DFT results

fcc Ru by GGA-PBE => elastic tensor component C44 244.7 GPa, Poisson's ratio ν_H in the Hill approximation 0.248, v_L (polycrystal) 6.785 km s⁻¹, v_t (polycrystal) 3.929 km s⁻¹, Debye temperature from elastic constants 539.2 K [lab value: Ru (A3, P63/mmc): Debye temperature 580 K; Ru (P63/mmc): longitudinal speed of sound 6.75 km/s (single crystal); Ru (hcp, P63/mmc): Poisson's ratio 0.25, transverse speed of sound 3740 m/s]
GeSSe (space group P3m1) by rev-vdW-DF2 => elastic tensor component C44 10.25 GPa
InCuAl2O4 (space group P-6m2) by MACE-MPA-0 (machine-learned potential) => elastic tensor component C44 43.76 GPa, Poisson's ratio ν_H in the Hill approximation 0.275, v_L (polycrystal) 6.749 km s⁻¹, v_t (polycrystal) 3.759 km s⁻¹, Debye temperature from elastic constants 553.1 K
TiNb2N3 (space group P4/mmm) by PET-OMat-S (machine-learned potential) => elastic tensor component C44 56.54 GPa, Poisson's ratio ν_H in the Hill approximation 0.335, v_L (polycrystal) 7.566 km s⁻¹, v_t (polycrystal) 3.772 km s⁻¹, Debye temperature from elastic constants 573.0 K
tetragonal Hf3CaBa2O9 (space group P4/mmm) by MACE-MPA-0 (machine-learned potential) => elastic tensor component C44 71.54 GPa, Poisson's ratio ν_H in the Hill approximation 0.268, v_L (polycrystal) 6.088 km s⁻¹, v_t (polycrystal) 3.426 km s⁻¹, Debye temperature from elastic constants 465.4 K
trigonal AlGa5P4As2 (space group P3m1) by PET-OMat-S (machine-learned potential) => elastic tensor component C44 34.72 GPa
hexagonal ordered KCd0.5Zn0.5P (space group P-6m2), with the lattice vectors of K2CdZnAs2 by PET-MAD-S 1.6 (machine-learned potential) => elastic tensor component C44 15.14 GPa, Poisson's ratio ν_H in the Hill approximation 0.181, v_L (polycrystal) 4.164 km s⁻¹, v_t (polycrystal) 2.597 km s⁻¹, Debye temperature from elastic constants 280.3 K
trigonal Al2NAs (space group P3m1), with the lattice vectors of Al2NP by PET-OMAD-S (machine-learned potential) => elastic tensor component C44 28.22 GPa, Poisson's ratio ν_H in the Hill approximation 0.400, v_L (polycrystal) 6.494 km s⁻¹, v_t (polycrystal) 2.653 km s⁻¹, Debye temperature from elastic constants 362.8 K
cubic NbC by r²SCAN => elastic tensor component C44 171.0 GPa, Poisson's ratio ν_H in the Hill approximation 0.232, v_L (polycrystal) 8.746 km s⁻¹, v_t (polycrystal) 5.169 km s⁻¹, Debye temperature from elastic constants 756.4 K [lab value: C44 150 GPa (rock salt, single crystal), Poisson's ratio 0.21 (fcc), Debye temperature 761 K (calorimetric, per gram-atom basis, average or preferred value, low-temperature heat capacity)]
rhombohedral BiNbLi2O6 (space group R3) by SevenNet-0 (machine-learned potential) => elastic tensor component C44 12.31 GPa, Poisson's ratio ν_H in the Hill approximation 0.337, v_L (polycrystal) 4.149 km s⁻¹, v_t (polycrystal) 2.055 km s⁻¹, Debye temperature from elastic constants 296.8 K
CuPt-ordered InP0.5As0.5 (space group R3m) by GFN1-xTB (tight binding) => elastic tensor component C44 16.81 GPa, Poisson's ratio ν_H in the Hill approximation 0.355, Vickers hardness predicted by an empirical model 2.914 GPa, v_L (polycrystal) 4.100 km s⁻¹, v_t (polycrystal) 1.943 km s⁻¹, Debye temperature from elastic constants 216.3 K
trigonal PdNa2C2 (space group P-3m1) by PET-OMAD-S (machine-learned potential) => elastic tensor component C44 9.78 GPa, Poisson's ratio ν_H in the Hill approximation 0.305, v_L (polycrystal) 4.896 km s⁻¹, v_t (polycrystal) 2.593 km s⁻¹, Debye temperature from elastic constants 329.1 K